Calculated properties

[r2SCAN] BeCdZn2S4 [Cm]: energy of formation = -0.96 eV/atom
[PET-OMat-S+D3(BJ) (machine-learned potential)] Ga3PAs2 [Pmm2]: energy of formation = -0.32 eV/atom
[PET-OMAD-S (machine-learned potential)] K2AlGaS4 [C2]: energy of formation = -1.16 eV/atom
[mBEEF] trigonal Hg6SSe5 [P3m1] (remark: doubtful: it includes the strain energy of another functional's geometry): energy of formation = -0.19 eV/atom
[LDA] Y4AuZn [P4/mmm]: energy of formation = -0.39 eV/atom
[HSE06] tetragonal ordered GaP0.4As0.6 [I-4m2]: energy of formation = -0.48 eV/atom
[r2SCAN+D3(BJ)] orthorhombic barium azide [Fddd]: energy of formation = -0.27 eV/atom; vs experimental value: BaN6 (P21/m): formation enthalpy = -22.26 kJ/mol (thermochemical measurement)
[r2SCAN] hexagonal Hf2GaN [P63/mmc]: energy of formation = -1.22 eV/atom